Computed values

## alpha-tellurium(IV) oxide (No. 92), (001) surface plane, 5.6 Å thick layer
DFT-PBEsol results
ionisation energy: 5.92 eV

## β-gallia (No. 12), (100) surface plane, 6.1 Å thick layer
HSE06@PBE results
ionisation energy: 8.41 eV

## monoclinic MgZnO2 (No. 8), (010) surface plane, 6.5 Å thick layer
DFT-PBEsol results
ionisation energy: 5.73 eV

## trigonal CdZnSeTe (No. 156), (11-20) surface plane, 4.3 Å thick layer
revPBE results
ionisation energy: 5.59 eV

## YLuCl6, Te-for-Cl substitution in a sheet, sublattice concentration 1/24
RPBE results
ionisation energy: 6.29 eV

## PbF2 (P41212), (001) surface, 12.1 Å film
DFT-PBEsol results
ionisation energy: 6.46 eV

## hexagonal MoSeTe (No. 186), ultrathin sheet, thickness 1 layer
DFT (r2SCAN) results
remark: doubtful
ionisation energy: 5.67 eV

## 2H-tungsten(IV) sulfide (No. 194), ultrathin sheet, N = 3 layers
PBE0@PBE results
ionisation energy: 5.81 eV
experimental value: WS2 (R3m): ionisation energy = 5.74 eV (film, 1 layer)

## chalcopyrite cadmium germanium diarsenide, (110) surface plane, 6.3 Å thick layer
HSE06+D3(BJ) results
ionisation energy: 5.48 eV

## B1 rubidium chloride, (001) surface plane, 13.1 Å thick layer
DFT-PBEsol results
ionisation energy: 6.05 eV

## MgBe3O4 (P3m1), (11-20) surface, 7.2 Å film
DFT (LDA) results
ionisation energy: 6.32 eV

## monoclinic BiSbSeTe2 (No. 10), ultrathin sheet, thickness 1 layer
DFT (r2SCAN) results
ionisation energy: 5.29 eV

## HP3-silicon(IV) sulfide, (110) surface plane, 14.0 Å thick layer
MS2 results
ionisation energy: 7.01 eV

## WMoTeSe3, sheet
HSE06@PBE results
ionisation energy: 5.12 eV

## BiSbS3 (R3m), sheet, 1 layer
r2SCAN+rVV10 results
remark: doubtful
ionisation energy: 6.23 eV

## LiNbO2 (P63/mmc), (11-20) surface, 7.3 Å film
DFT-PBE results
ionisation energy: 3.06 eV

## monoclinic Te8Se (No. 5), (100) surface plane, 11.1 Å thick layer
DFT (LDA) results
ionisation energy: 5.04 eV

## SnPtS2Se2 (C2/m), sheet, 1 layer
DFT (r2SCAN) results
ionisation energy: 6.27 eV

## HfZrSe4, ultrathin sheet
TPSS results
ionisation energy: 5.69 eV

## orthorhombic Cd2ZnS2Se (No. 44), (010) surface plane, 12.1 Å thick layer
HSE06@PBE results
ionisation energy: 6.38 eV

## chalcopyrite CuInSe2 (I-42d), (110) surface, 6.1 Å film
HSEsol results
ionisation energy: 5.91 eV
experimental value: CuInSe2 (I-42d): ionisation energy = 5.65 eV (single crystal, (011) face, photoelectron spectroscopy)

## rhombohedral GaAlP2 (No. 160), (11-20) surface plane, 9.7 Å thick layer
DFT-PBE results
ionisation energy: 5.54 eV

## trigonal HfSSe (No. 156), ultrathin sheet, N = 3 layers
hybrid DFT (HSE06) results
remark: doubtful
ionisation energy: 6.22 eV

## orthorhombic Sc2GaN3 (No. 71), (010) surface plane, 9.0 Å thick layer
DFT-PBEsol results
ionisation energy: 4.03 eV